Relaxed structures from a DFT study of interstitial P in YF3 (Pnma)

They can include metastable forms and reference structures, such as a clean host or a free molecule. Learned potentials proposed many of the starting structures, and made any amorphous part.

A periodic cell (F144PY48, charge +4, atomic moments summing to 0.8 μB), relaxed in r2SCAN:
193
Lattice="0 -13.7217 0 12.7464 -6.8609 0 0 -6.8609 13.1298" pbc="T T T"
Y 7.186 -12.027 0.196
Y 0.848 -5.144 0.24
Y 0.802 -12.01 0.267
F 3.336 -8.612 0.31
Y 7.205 -5.118 0.315
F 3.345 -15.429 0.365
F 9.691 -15.404 0.392
F 5.258 -10.719 0.39
F 9.702 -8.597 0.394
F 11.67 -20.141 0.495
F 11.664 -17.581 0.536
F 5.29 -13.312 0.455
F 11.699 -13.279 0.519
F 11.72 -10.719 0.529
F 5.314 -6.438 0.498
F 5.299 -3.872 0.487
F 2.121 -6.451 1.644
F 2.11 -3.876 1.63
F 8.518 -17.564 1.667
F 6.505 -15.51 1.746
F 2.12 -13.281 1.657
F 8.486 -13.246 1.724
F 2.1 -10.717 1.657
F 8.504 -6.391 1.678
Y 3.957 -11.986 1.803
F 0.126 -8.567 1.817
F 6.52 -8.597 1.79
F 0.123 -1.718 1.812
Y 10.399 -18.851 1.927
Y 10.468 -12.019 1.881
Y 3.992 -5.183 1.867
F 8.396 -10.835 1.959
Y 2.314 -15.429 2.399
Y 8.753 -15.437 2.436
F 6.122 -11.984 2.384
Y 2.327 -8.583 2.444
Y 8.736 -8.488 2.442
F 12.604 -18.881 2.54
F 4.179 -16.746 2.617
F 12.618 -12.018 2.577
F 6.204 -5.085 2.563
F 10.62 -14.166 2.725
F 4.271 -14.093 2.745
F 4.25 -9.883 2.723
F 10.572 -9.882 2.703
F 4.232 -7.316 2.685
F 10.628 -7.288 2.688
F 10.595 -16.704 2.763
F 7.302 -14.113 3.702
Y 5.529 -15.593 3.812
F 1.083 -14.16 3.837
F 1.034 -9.862 3.834
F 7.372 -7.236 3.802
F 1.103 -2.985 3.844
F 7.481 -16.714 3.859
F 7.428 -9.644 3.898
F 1.082 -7.31 3.865
F 9.421 -18.896 4
F 3.094 -11.987 4.024
Y 7.496 -11.779 3.998
F 3.078 -5.128 3.961
Y 11.916 -15.424 4.134
F 9.615 -12.18 4.073
Y 11.922 -8.601 4.074
Y 5.479 -8.528 4.13
Y 7.214 -18.898 4.632
Y 0.791 -12.008 4.587
Y 0.891 -5.142 4.617
F 9.702 -8.577 4.734
F 3.459 -15.403 4.767
F 3.319 -8.606 4.769
F 11.703 -20.187 4.862
F 11.675 -17.607 4.887
F 5.362 -17.522 4.93
F 9.654 -15.386 4.874
F 5.513 -10.948 4.9
F 11.731 -10.725 4.896
F 5.289 -6.39 4.892
F 11.76 -13.3 4.969
F 5.575 -13.434 5.252
F 7.815 -13.283 5.917
F 8.505 -10.844 5.896
F 8.494 -20.207 6.015
F 2.196 -17.553 6.028
F 6.747 -15.313 6.014
F 2.103 -13.26 6.006
F 2.023 -10.662 6.024
F 2.165 -6.387 6.041
F 8.538 -17.67 6.068
F 0.134 -15.444 6.142
Y 3.817 -11.856 6.224
F 6.477 -8.579 6.181
F 0.112 -8.531 6.23
Y 10.434 -18.987 6.264
Y 4.054 -18.823 6.331
Y 10.507 -11.96 6.344
P 6.454 -13.764 6.63
Y 2.304 -15.422 6.783
Y 8.7 -8.624 6.79
Y 2.332 -8.504 6.847
F 6.275 -18.871 6.931
F 12.603 -18.898 6.929
Y 8.947 -15.776 7.002
F 12.644 -11.98 6.967
F 4.243 -9.845 7.005
F 10.592 -21.065 7.082
F 10.789 -16.817 7.105
F 10.426 -14.13 7.075
F 6.193 -12.193 7.111
F 10.591 -9.865 7.08
F 4.254 -7.271 7.081
F 4.298 -16.608 7.175
F 4.194 -14.042 7.175
F 7.494 -14.051 7.983
F 7.452 -21.056 8.223
F 1.02 -16.72 8.203
F 7.236 -16.576 8.224
F 1.005 -14.137 8.187
F 7.395 -9.924 8.176
F 1.066 -9.837 8.241
F 1.064 -7.254 8.248
F 9.394 -18.798 8.322
F 3.026 -11.971 8.337
F 9.268 -11.995 8.275
F 3.054 -18.851 8.386
Y 11.89 -22.295 8.507
Y 11.977 -15.416 8.524
Y 5.53 -8.562 8.463
Y 7.232 -18.916 9.006
Y 0.844 -18.833 9.043
Y 5.209 -15.588 9.006
Y 0.802 -12.012 9.017
F 9.682 -22.323 9.147
F 9.707 -15.512 9.13
F 3.079 -15.411 9.125
F 3.326 -8.589 9.094
F 5.297 -17.749 9.236
F 11.649 -13.273 9.232
F 5.279 -10.749 9.233
F 11.651 -24.462 9.271
F 5.345 -20.201 9.285
F 11.639 -20.131 9.26
F 11.704 -17.558 9.319
F 5.474 -13.333 9.31
Y 7.244 -11.849 9.31
F 2.127 -20.161 10.42
F 8.524 -20.129 10.42
F 2.148 -17.584 10.449
F 8.496 -17.565 10.403
F 2.122 -13.291 10.411
F 8.531 -13.333 10.368
F 2.112 -10.738 10.414
F 6.547 -22.361 10.533
F 8.598 -10.697 10.493
F 0.129 -15.428 10.562
F 0.143 -8.55 10.567
Y 4.007 -18.934 10.676
Y 10.41 -18.851 10.689
F 6.613 -15.463 10.659
Y 3.978 -12.004 10.655
Y 10.458 -12.013 10.742
Y 8.764 -22.262 11.235
F 4.335 -16.62 11.21
Y 2.345 -8.588 11.194
F 12.631 -25.739 11.307
F 6.242 -18.868 11.293
F 12.605 -18.885 11.32
Y 8.781 -15.458 11.307
Y 2.286 -15.437 11.269
F 4.286 -14.189 11.344
F 6.236 -11.957 11.345
F 4.243 -21.053 11.419
F 4.232 -9.882 11.425
F 10.651 -23.562 11.489
F 10.621 -20.984 11.49
F 10.636 -16.73 11.496
F 10.639 -14.17 11.459
F 7.447 -23.579 12.602
F 7.437 -21.014 12.603
F 1.021 -16.728 12.62
F 1.043 -14.16 12.622
F 7.451 -14.133 12.624
F 1.065 -9.852 12.594
F 1.068 -7.296 12.621
F 3.03 -18.843 12.733
F 7.485 -16.732 12.704
F 3.058 -12.046 12.721
F 9.403 -12.018 12.746
Y 5.539 -22.328 12.784
F 9.41 -18.814 12.815
Y 11.9 -22.292 12.887
Y 5.558 -15.425 12.885
Y 11.939 -15.434 12.868

A periodic cell (F144PY48, charge -5), relaxed in r2SCAN:
193
Lattice="0 -13.7217 0 12.7464 -6.8609 0 0 -6.8609 13.1298" pbc="T T T"
Y 7.182 -12.018 0.248
F 7.689 -7.69 0.194
Y 0.837 -12.005 0.285
Y 0.892 -5.145 0.274
F 9.815 -15.359 0.423
F 3.365 -15.459 0.453
F 5.318 -13.335 0.511
F 11.736 -13.284 0.53
F 5.296 -10.78 0.525
F 9.904 -8.669 0.517
F 11.738 -20.149 0.574
F 11.762 -17.55 0.576
F 11.75 -10.744 0.561
F 3.381 -8.848 0.625
F 5.43 -6.432 0.772
F 5.388 -3.82 0.751
F 2.113 -13.327 1.642
F 8.513 -13.28 1.64
F 8.468 -10.731 1.647
F 2.155 -6.459 1.637
F 8.569 -17.543 1.692
F 2.071 -10.781 1.716
F 2.08 -3.877 1.748
F 6.497 -15.394 1.803
F 0.165 -8.562 1.811
F 8.495 -6.256 1.845
F 0.123 -1.726 1.823
Y 4.009 -12.03 1.901
Y 10.39 -11.986 1.888
Y 10.4 -18.835 1.968
F 6.312 -8.693 1.979
Y 4.057 -5.138 1.959
Y 8.598 -8.501 2.281
Y 8.713 -15.446 2.41
Y 2.345 -15.446 2.476
Y 2.36 -8.612 2.515
F 12.615 -18.875 2.622
F 6.216 -12.01 2.558
F 12.594 -12.028 2.6
F 10.654 -16.688 2.724
F 4.228 -14.146 2.719
F 10.618 -14.13 2.718
F 10.533 -9.859 2.75
F 10.568 -7.286 2.725
F 4.195 -16.727 2.777
F 4.18 -9.944 2.832
F 4.184 -7.311 2.81
F 6.087 -5.153 2.831
F 7.429 -16.736 3.796
F 1.038 -14.16 3.85
F 7.447 -14.12 3.776
F 7.446 -9.85 3.833
F 1.048 -7.282 3.847
F 2.995 -12.067 3.92
F 9.443 -12.008 3.943
F 1.047 -9.851 3.881
F 7.409 -7.314 3.875
F 1.027 -3 3.866
F 3.034 -5.155 4.016
F 9.469 -18.85 4.052
Y 5.549 -15.434 4.072
Y 11.904 -15.429 4.106
Y 5.521 -8.602 4.149
Y 11.863 -8.568 4.074
Y 7.226 -11.982 4.604
Y 0.842 -5.155 4.647
Y 7.198 -18.872 4.681
F 3.277 -15.455 4.699
F 9.713 -15.43 4.738
Y 0.883 -12.015 4.678
F 3.304 -8.576 4.81
F 9.753 -8.517 4.834
F 11.708 -20.146 4.902
F 11.719 -17.585 4.885
F 5.338 -13.271 4.878
F 11.698 -13.302 4.906
F 5.301 -10.734 4.918
F 11.699 -10.733 4.872
F 5.319 -17.57 4.955
F 5.3 -6.464 4.976
F 6.66 -15.428 5.922
F 8.561 -13.273 5.944
F 8.567 -10.639 5.921
F 8.52 -20.161 6.034
F 2.092 -17.618 6.028
F 8.551 -17.58 5.977
F 2.177 -13.297 6.027
F 2.211 -10.725 6.004
F 2.128 -6.453 6.036
F 0.13 -15.431 6.129
Y 10.386 -11.972 6.237
F 0.152 -8.556 6.153
F 6.531 -8.574 6.196
Y 4.034 -18.858 6.341
Y 10.401 -18.86 6.277
Y 4.147 -12.084 6.47
Y 2.345 -15.471 6.783
Y 8.688 -15.447 6.795
F 6.434 -11.889 6.773
F 6.25 -18.912 6.949
F 12.622 -18.857 6.929
F 4.25 -14.326 6.907
F 12.581 -12.022 6.94
Y 2.357 -8.597 6.864
Y 8.738 -8.553 6.852
F 10.665 -16.707 7.006
F 10.676 -9.804 7.038
F 10.634 -20.978 7.112
F 4.178 -16.763 7.057
F 10.589 -14.124 7.117
F 4.279 -9.853 7.106
F 4.234 -7.303 7.113
F 7.36 -16.764 8.006
F 7.32 -14.151 7.988
F 9.367 -11.738 8.13
F 7.43 -20.97 8.242
F 0.981 -16.756 8.174
F 1.006 -14.155 8.176
F 2.844 -11.918 8.234
F 0.996 -9.84 8.191
F 7.452 -9.804 8.229
F 1.011 -7.3 8.222
F 2.933 -18.947 8.328
F 9.382 -18.847 8.302
Y 11.91 -22.299 8.468
Y 11.855 -15.439 8.477
Y 5.564 -8.566 8.505
F 5.06 -12.893 8.56
Y 5.458 -15.282 8.797
Y 7.268 -12.071 8.945
F 3.137 -15.479 8.97
Y 0.83 -11.991 9.038
Y 0.783 -5.151 9.027
F 9.723 -22.295 9.128
Y 7.171 -18.71 9.083
F 5.083 -17.709 9.138
F 9.675 -15.655 9.056
F 3.288 -8.556 9.1
F 11.65 -24.451 9.298
F 5.307 -20.172 9.296
F 11.688 -20.149 9.288
F 11.678 -17.597 9.257
F 11.688 -13.301 9.317
F 5.357 -10.653 9.29
F 9.025 -13.416 9.732
F 6.722 -16.412 10.255
F 2.154 -13.268 10.344
F 8.539 -20.154 10.406
F 2.088 -20.149 10.415
F 8.658 -17.683 10.437
F 2.116 -17.601 10.37
F 2.071 -10.706 10.392
F 8.541 -10.72 10.413
F 0.138 -15.441 10.526
F 0.108 -8.58 10.54
F 6.544 -22.275 10.585
Y 3.992 -18.89 10.669
Y 10.43 -18.861 10.703
Y 4.206 -12.142 10.777
Y 10.365 -12.047 10.771
P 6.381 -13.715 10.947
Y 2.39 -15.393 11.106
Y 8.542 -15.315 11.106
Y 8.755 -22.276 11.214
Y 2.317 -8.583 11.178
F 6.203 -18.892 11.297
F 12.638 -18.863 11.342
F 12.61 -25.724 11.355
F 4.088 -9.76 11.445
F 10.63 -23.566 11.511
F 4.207 -21.012 11.479
F 10.659 -21.017 11.467
F 4.206 -16.73 11.473
F 10.675 -16.739 11.488
F 10.589 -14.176 11.539
F 6.02 -11.03 11.632
F 3.72 -14.023 12.163
F 7.44 -20.996 12.587
F 7.391 -16.792 12.594
F 1.098 -16.716 12.585
F 1.059 -14.142 12.565
F 1.069 -9.846 12.624
F 1.059 -7.294 12.595
F 7.663 -23.457 12.745
Y 5.574 -22.456 12.799
F 3.025 -18.873 12.757
F 9.459 -18.888 12.781
Y 11.916 -15.453 12.843
F 3.071 -11.786 12.828
Y 11.967 -22.293 12.853
Y 5.477 -15.371 12.934
F 9.6 -11.974 12.902
Y 7.279 -12.156 13.096

A periodic cell (F144PY48, charge -4, atomic moments summing to 0.7 μB), relaxed in r2SCAN:
193
Lattice="0 -13.7217 0 12.7464 -6.8609 0 0 -6.8609 13.1298" pbc="T T T"
Y 0.901 -12.063 0.189
F 3.287 -15.608 0.319
Y 7.185 -12.018 0.257
F 9.578 -8.556 0.301
Y 7.204 -5.136 0.29
Y 0.808 -5.008 0.326
F 9.663 -15.423 0.352
F 11.484 -10.852 0.393
F 3.356 -8.589 0.39
F 11.738 -17.522 0.539
F 5.317 -6.435 0.54
F 5.305 -3.876 0.515
F 5.321 -13.292 0.555
F 11.689 -13.318 0.553
F 5.317 -10.72 0.554
F 2.611 -13.371 1.153
F 0.38 -2.674 1.486
F 8.495 -10.743 1.627
F 8.521 -6.417 1.594
F 8.443 -17.573 1.653
F 8.477 -13.287 1.653
F 2.154 -10.766 1.7
F 2.16 -6.433 1.653
F 2.288 -3.953 1.69
F 6.48 -15.434 1.788
F 0.158 -8.563 1.832
F 6.485 -8.573 1.786
Y 10.381 -12.023 1.922
Y 4.058 -5.149 1.95
Y 10.553 -18.936 1.994
Y 4.056 -12.011 1.986
P 0.003 -13.716 2.194
Y 2.191 -15.374 2.383
Y 8.683 -15.435 2.427
Y 8.69 -8.571 2.389
F 12.584 -12.021 2.545
Y 2.361 -8.561 2.454
F 6.257 -12.009 2.591
F 6.26 -5.15 2.59
F 4.296 -16.733 2.726
F 10.452 -16.63 2.684
F 10.582 -14.151 2.724
F 10.588 -9.821 2.679
F 4.264 -7.297 2.723
F 4.221 -14.168 2.784
F 4.247 -9.841 2.75
F 12.358 -17.904 2.898
F 10.132 -7.212 3.232
F 7.424 -14.148 3.837
F 7.427 -9.862 3.824
F 1.053 -7.267 3.823
F 7.422 -7.29 3.822
F 1.007 -3.062 3.839
F 7.436 -16.707 3.864
Y 11.934 -15.576 4.049
F 9.386 -11.996 3.987
F 1.258 -9.731 3.984
F 3.077 -5.16 4.024
F 9.456 -18.696 4.061
Y 5.538 -15.448 4.088
F 3.155 -12.033 4.069
Y 5.558 -8.565 4.119
Y 11.843 -22.241 4.187
Y 0.86 -12.117 4.399
Y 7.259 -18.862 4.646
F 1.314 -14.523 4.557
Y 0.802 -5.16 4.629
Y 7.199 -12.012 4.671
F 9.728 -15.46 4.815
F 3.414 -8.503 4.795
F 5.368 -17.601 4.926
F 3.508 -15.537 4.867
F 5.344 -13.284 4.936
F 11.679 -13.327 4.878
F 11.649 -10.775 4.878
F 5.344 -10.708 4.92
F 9.704 -8.793 4.943
F 5.352 -6.417 4.903
F 11.743 -20.15 5.098
F 11.758 -17.537 5.138
F 8.522 -20.172 6.011
F 2.086 -17.587 6.017
F 8.49 -13.323 6.008
F 2.188 -10.685 6.036
F 2.132 -6.418 6.014
F 8.462 -17.594 6.102
F 8.449 -10.768 6.069
F 6.495 -15.442 6.191
F 2.108 -13.112 6.225
F 6.524 -8.574 6.187
F 0.119 -8.525 6.176
F 12.69 -22.404 6.343
Y 10.417 -18.855 6.348
Y 4.009 -18.843 6.267
Y 4.014 -11.98 6.33
Y 10.38 -12.027 6.278
Y 2.227 -15.362 6.658
Y 8.715 -15.442 6.848
Y 2.331 -8.584 6.79
F 12.588 -12.004 6.922
Y 8.728 -8.606 6.882
F 6.219 -18.879 6.969
F 6.238 -12.01 6.979
F 4.157 -16.714 7.115
F 4.191 -14.149 7.093
F 10.599 -14.148 7.088
F 4.271 -9.835 7.093
F 4.242 -7.273 7.086
F 10.557 -21.031 7.174
F 12.474 -18.893 7.177
F 10.566 -16.723 7.155
F 10.556 -9.928 7.175
F 7.419 -21.004 8.22
F 1.074 -16.711 8.215
F 7.4 -16.718 8.237
F 7.409 -14.156 8.222
F 1.047 -9.876 8.172
F 1.066 -7.26 8.16
F 3.064 -18.865 8.327
F 1.04 -14.182 8.256
F 9.363 -12.059 8.292
F 7.421 -9.855 8.251
F 9.409 -18.872 8.401
F 3.094 -11.992 8.422
Y 11.893 -22.324 8.524
Y 5.489 -15.43 8.452
Y 11.915 -15.428 8.458
Y 5.531 -8.572 8.481
Y 7.211 -18.872 9.026
Y 0.848 -18.843 8.983
Y 0.828 -12.017 9.049
F 9.649 -15.452 9.085
Y 7.253 -12.015 9.055
F 3.333 -8.572 9.106
F 9.678 -22.301 9.181
F 3.379 -15.386 9.215
F 11.668 -24.455 9.293
F 5.323 -20.163 9.287
F 11.677 -20.184 9.347
F 5.321 -17.59 9.255
F 11.696 -17.569 9.335
F 5.333 -13.289 9.285
F 11.702 -13.263 9.251
F 5.342 -10.726 9.269
F 2.183 -20.135 10.334
F 2.186 -17.517 10.333
F 0.268 -8.551 10.33
F 8.501 -20.17 10.422
F 8.471 -17.61 10.413
F 2.144 -13.297 10.418
F 8.551 -13.295 10.414
F 2.175 -10.722 10.352
F 8.584 -10.73 10.392
F 6.524 -22.288 10.538
F 6.505 -15.435 10.527
Y 4.014 -18.839 10.625
F 0.154 -15.441 10.586
Y 10.412 -18.86 10.717
Y 4.027 -12.002 10.659
Y 10.515 -12.082 10.849
Y 8.733 -22.323 11.24
F 0.052 -18.762 11.164
Y 8.728 -15.464 11.176
Y 2.362 -15.418 11.229
Y 2.323 -8.59 11.161
F 6.218 -18.869 11.32
F 12.624 -18.919 11.331
F 10.633 -14.331 11.284
F 6.246 -12.001 11.316
F 4.294 -16.677 11.439
F 4.279 -9.851 11.405
F 10.656 -23.58 11.491
F 4.219 -20.995 11.497
F 10.611 -21.027 11.492
F 10.554 -16.759 11.47
F 4.252 -14.121 11.499
F 0.986 -9.907 12.374
F 1.001 -7.295 12.414
F 7.373 -23.565 12.582
F 7.389 -21.028 12.604
F 3.042 -18.654 12.567
F 1.095 -16.67 12.63
F 7.396 -16.737 12.585
F 7.396 -14.159 12.569
F 1.064 -14.118 12.629
F 9.235 -11.908 12.642
F 9.329 -18.943 12.712
F 3.013 -11.986 12.691
Y 5.543 -15.432 12.836
Y 5.483 -22.305 12.861
Y 11.94 -22.286 12.878
F 11.43 -12.921 12.952
Y 11.876 -15.322 13.115

A periodic cell (F144PY48, charge -3), relaxed in r2SCAN:
193
Lattice="0 -13.7217 0 12.7464 -6.8609 0 0 -6.8609 13.1298" pbc="T T T"
Y 7.206 -12.001 0.138
Y 1.127 -11.944 0.122
Y 7.199 -5.174 0.295
Y 0.804 -5.131 0.296
F 3.338 -15.443 0.384
F 9.678 -15.444 0.392
F 9.622 -8.571 0.4
F 5.367 -13.293 0.521
F 11.631 -20.15 0.562
F 11.741 -17.594 0.558
F 11.65 -13.274 0.567
F 11.642 -10.733 0.562
F 5.326 -6.376 0.607
F 5.327 -3.853 0.553
F 3.282 -8.105 0.652
F 5.933 -10.614 1.189
F 8.47 -13.29 1.619
F 8.52 -10.708 1.604
F 8.506 -17.586 1.661
F 2.187 -13.224 1.666
F 8.503 -6.418 1.692
F 2.085 -3.796 1.689
F 6.51 -15.442 1.812
F 1.998 -6.299 1.818
Y 10.433 -18.86 1.902
Y 10.338 -12.003 1.938
F 1.898 -10.691 1.911
F 0.079 -8.524 1.873
F 6.481 -8.348 1.916
Y 3.982 -5.134 1.925
F 0.096 -1.722 1.874
Y 4.133 -11.916 2.019
Y 2.348 -15.387 2.462
Y 8.698 -15.441 2.458
Y 8.68 -8.566 2.481
Y 2.283 -8.535 2.536
F 12.524 -11.968 2.617
F 6.218 -5.132 2.616
F 12.49 -18.889 2.731
F 4.221 -16.713 2.712
F 10.59 -16.694 2.724
F 4.236 -14.169 2.725
F 10.551 -14.14 2.742
F 10.573 -9.848 2.725
F 10.574 -7.305 2.744
F 6.209 -12.285 2.801
F 4.179 -9.766 2.778
F 4.175 -7.203 2.854
F 7.429 -16.743 3.828
F 7.386 -9.879 3.825
F 7.468 -14.202 3.898
F 1.056 -14.127 3.853
F 0.992 -7.269 3.916
F 7.462 -7.295 3.939
F 1.047 -2.972 3.871
F 9.42 -18.868 4
F 9.376 -12 3.997
F 0.991 -9.789 3.995
F 3.037 -5.09 4.022
Y 5.537 -15.435 4.103
Y 11.85 -15.426 4.149
F 3.042 -11.983 4.069
Y 11.9 -8.559 4.1
Y 5.521 -8.546 4.132
Y 0.814 -5.12 4.646
Y 7.219 -18.86 4.656
Y 0.819 -11.974 4.656
Y 7.178 -12.033 4.71
F 9.674 -15.451 4.798
F 3.32 -15.428 4.754
F 3.3 -8.572 4.81
F 9.691 -8.587 4.779
F 11.687 -20.162 4.946
F 5.313 -17.582 4.884
F 11.635 -17.576 4.928
F 11.64 -13.27 4.903
F 5.295 -10.729 4.903
F 11.66 -10.706 4.894
F 5.334 -6.426 4.925
F 5.305 -13.335 4.982
F 2.111 -17.572 6.025
F 8.505 -17.588 6.038
F 2.114 -13.283 6.043
F 8.504 -13.286 6.047
F 8.502 -10.707 6.026
F 2.126 -6.42 6.011
F 8.52 -20.15 6.059
F 6.551 -15.479 6.096
F 0.115 -15.424 6.141
F 2.115 -10.724 6.088
F 0.078 -8.611 6.192
F 6.512 -8.597 6.191
Y 4.022 -18.856 6.275
Y 10.388 -18.866 6.293
Y 4.005 -12.021 6.317
Y 10.368 -12.004 6.298
Y 2.322 -15.421 6.818
Y 8.726 -8.588 6.847
F 6.268 -18.889 6.886
Y 8.661 -15.438 6.869
F 12.574 -11.993 6.893
Y 2.327 -8.579 6.857
F 12.582 -18.83 6.96
F 6.216 -11.979 6.971
F 10.604 -21.021 7.106
F 4.23 -16.707 7.064
F 10.572 -16.724 7.115
F 10.587 -14.158 7.083
F 4.243 -14.149 7.121
F 4.244 -9.875 7.077
F 10.609 -9.865 7.092
F 4.221 -7.319 7.061
F 0.956 -16.729 8.13
F 0.932 -7.281 8.078
F 7.469 -21.057 8.214
F 2.995 -18.87 8.236
F 7.374 -16.743 8.194
F 0.967 -14.101 8.161
F 7.331 -14.12 8.153
F 1.022 -9.859 8.232
F 7.425 -9.905 8.218
F 9.377 -12.01 8.337
F 9.433 -18.875 8.354
F 3.016 -11.988 8.374
Y 11.904 -22.287 8.495
Y 11.879 -15.442 8.484
Y 5.527 -8.62 8.482
Y 5.416 -15.492 8.65
Y 0.8 -5.146 8.941
Y 7.224 -18.894 8.986
F 3.065 -15.371 8.955
Y 0.829 -11.996 9.049
F 9.706 -22.323 9.143
F 5.376 -20.221 9.143
F 5.296 -17.755 9.14
F 9.676 -15.427 9.138
Y 7.187 -12.045 9.067
F 3.298 -8.646 9.095
F 11.655 -24.451 9.277
F 11.666 -20.135 9.286
F 11.673 -17.584 9.288
F 11.648 -13.284 9.259
F 5.298 -10.748 9.293
F 5.253 -13.298 9.351
F 2.096 -6.572 10.06
F 2.121 -17.613 10.23
F 6.829 -15.302 10.332
F 8.555 -20.186 10.385
F 8.541 -17.601 10.386
F 2.109 -13.268 10.415
F 8.561 -13.268 10.418
F 2.099 -10.702 10.448
F 8.545 -10.742 10.418
F 6.615 -22.399 10.492
F 0.161 -15.414 10.494
F 0.161 -8.572 10.502
Y 3.99 -19.038 10.589
Y 10.395 -18.871 10.664
F 4.593 -16.019 10.668
Y 3.975 -11.992 10.723
Y 10.434 -12.012 10.713
Y 8.744 -22.33 11.211
F 4.468 -21.217 11.223
F 6.335 -18.975 11.17
Y 2.407 -15.525 11.208
Y 8.736 -15.423 11.245
F 12.672 -25.748 11.267
F 12.576 -18.866 11.345
F 6.246 -11.991 11.336
Y 2.328 -8.471 11.287
F 10.64 -23.587 11.496
F 10.627 -21.025 11.482
F 10.622 -16.727 11.488
F 10.639 -14.162 11.48
F 4.212 -9.897 11.516
F 4.148 -13.981 11.672
F 2.732 -20.045 12.244
F 7.331 -16.716 12.471
F 0.91 -16.644 12.537
F 7.432 -23.602 12.614
F 7.434 -21.061 12.561
F 7.395 -14.156 12.614
F 1.015 -14.124 12.623
F 0.995 -9.865 12.615
F 9.423 -18.875 12.716
P 3.671 -17.577 12.748
F 9.411 -12.007 12.749
F 0.835 -7.402 12.673
F 2.996 -11.945 12.833
Y 5.546 -22.316 12.857
Y 11.892 -22.281 12.91
Y 11.832 -15.444 12.944
Y 5.393 -15.494 13.003
